{"compound": "Na3HF2", "space_group": "C2/m", "system": "(001) surface, 19.0 Å film", "method": "PET-MAD-S 1.6 (machine-learned potential)", "specific surface energy [J m⁻²]": 0.49}
{"compound": "hexagonal NbSe2", "space_group": "P6_3/mmc", "method": "r2SCAN", "remark": "doubtful: it includes the strain energy of another functional's geometry", "formation energy per atom [eV/atom]": -0.97}
{"compound": "bcc Ta", "system": "(111) face, t_film = 22.0 Å", "method": "LDA", "work function [eV]": 4.13, "lab value": "work function = 4 eV (single crystal, (111) face, linear temperature fit extrapolated to 0 K, thermionic emission)"}
{"compound": "Sn2SSe", "system": "sheet", "method": "HSE06", "remark": "doubtful: the step to a band edge, which was taken from another method's bands, may not hold here", "VBM depth below vacuum [eV]": 4.51}
{"compound": "TiTaRu2", "space_group": "P4/mmm", "system": "(110) surface, 4.3 Å film", "method": "LDA", "remark": "doubtful: it includes the strain energy of another functional's geometry", "specific surface energy [J m⁻²]": 2.59}
{"compound": "rhombohedral BiSbTe3", "space_group": "R3m", "system": "V(Sb)[0] center, relative to the pure elements, supercell of 35 atoms", "method": "PET-OMat-S+D3(BJ) (machine-learned potential)", "energy of formation [eV]": 1.34}
{"compound": "monoclinic Co2AgPd", "space_group": "P2/m", "method": "PBEsol", "electronic density of states near the Fermi level (within about 0.4 eV) [states/eV per atom]": 1.201, "spin polarisation in the vicinity of the Fermi level [%]": -76.19, "largest on-site spin moment [μB]": 1.832, "mixing energy relative to CoAg and CoPd in the R-3m structure [meV per atom]": 18.70}
{"compound": "HgSiN2", "space_group": "R3m", "system": "Ga substituting for Si, 1 in 7", "method": "PBEsol", "remark": "doubtful: the average over energy may be far from the value at the Fermi level itself, and can even change the other way", "electronic density of states near the Fermi level (within about 0.4 eV) [states/eV per atom]": 0.192}
{"compound": "monoclinic CuGaAsCl", "space_group": "Cc", "method": "PET-OMAD-S (machine-learned potential)", "remark": "without LO-TO splitting", "maximum zone-center phonon frequency (no LO-TO splitting) [1/cm]": 293}
{"compound": "LiCaAlF6", "space_group": "P312", "method": "PBE+D3", "calculated energy band gap [eV]": 7.87, "lab value": "LiCaAlF6 (P-31c): optical gap = 10.7 eV (optical absorption edge)"}
{"compound": "orthorhombic In2AlSb2As", "space_group": "Imm2", "system": "(010) face, t_film = 13.3 Å", "method": "PBE", "electron affinity χ [eV]": 3.86}
{"compound": "trigonal W2SSe3", "space_group": "P3m1", "system": "Bi(S) center, substitution level 1/4", "method": "PBE+D3(BJ)", "remark": "doubtful: the moment doesn't fit the electron count, so bands are partly filled on this k-mesh", "M_tot per cell [μB]": 0.593, "largest on-site spin moment [μB]": 0.093}
{"compound": "rhombohedral InBGaAl2P5", "space_group": "R3m", "method": "HSE06", "remark": "doubtful: it includes the strain energy of another functional's geometry", "mixing energy relative to In2GaAl2P5 and B2GaAl2P5 in the R3m structure [meV per atom]": 64.72}
{"compound": "2H epsilon-GaSe", "system": "sheet, number of layers: 4", "method": "HSE06@PBE", "calculated energy band gap [eV]": 1.77, "lab value": "GaSe (P-6m2): optical gap = 2.4 eV (film, 2 layers, photoluminescence)"}
{"compound": "TiSTe", "space_group": "P3m1", "method": "LDA", "electronic density of states near the Fermi level (within about 0.4 eV) [states/eV per atom]": 0.447}
{"compound": "ZrSiTe", "space_group": "P4/nmm", "method": "r2SCAN+rVV10", "calculated HOMO-LUMO gap [eV]": 0.025}
{"compound": "monoclinic Mg2Cd2ZnTe5", "space_group": "Cm", "system": "Zn(Cd)[0] center (site 1 of 2), periodic cell with 30 atoms", "method": "HSE03", "calculated max. energy gap near EF [eV]": 1.980, "calculated HOMO-LUMO gap [eV]": 1.980}
{"compound": "L12 MnNi3", "space_group": "Pm-3m", "system": "(111) face, t_film = 8.2 Å", "method": "PBEsol", "electronic density of states near the Fermi level (within about 0.2 eV) [states/eV per atom]": 1.134, "spin polarisation in the vicinity of the Fermi level [%]": -25.59, "largest on-site spin moment [μB]": 3.633}
{"compound": "TaSnS4", "system": "Bi substituting for Ta in a sheet, 1 in 6", "method": "r2SCAN", "electronic density of states near the Fermi level (within about 0.4 eV) [states/eV per atom]": 0.242}
{"compound": "strontiofluorite (SrF2)", "system": "(110) face, t_film = 10.2 Å", "method": "r2SCAN", "calculated energy band gap [eV]": 6.29}
{"compound": "tetragonal RuCuAg", "space_group": "I4mm", "system": "(100) face, t_film = 6.6 Å", "method": "PET-OMAD-S (machine-learned potential)", "specific surface energy [J m⁻²]": 1.67}
{"compound": "monoclinic SnGeBi4Te8", "space_group": "Cm", "method": "PET-OMAD-S+D3(BJ) (machine-learned potential)", "K0 [GPa]": 44}
{"compound": "trigonal La2O2Se", "space_group": "P-3m1", "system": "S(Se) center, substitution level 1/6", "method": "PBE", "unit-cell edge length a [angstrom]": 4.093, "length of lattice vector c [angstrom]": 7.146, "⟨dNN⟩ (dopant site, 6-fold coordination) [angstrom]": 3.098, "relative change in volume per atom [%]": -0.770}
{"compound": "Na2FeZnAs2", "space_group": "P-4m2", "method": "PBEsol", "remark": "not the ground state", "unit-cell edge length a [angstrom]": 3.969, "length of lattice vector c [angstrom]": 7.165, "mass density [g/cm3]": 4.665, "average nearest-neighbor distance [angstrom]": 2.660, "Zn–neighbour distance averaged over the 8 closest atoms [angstrom]": 2.652}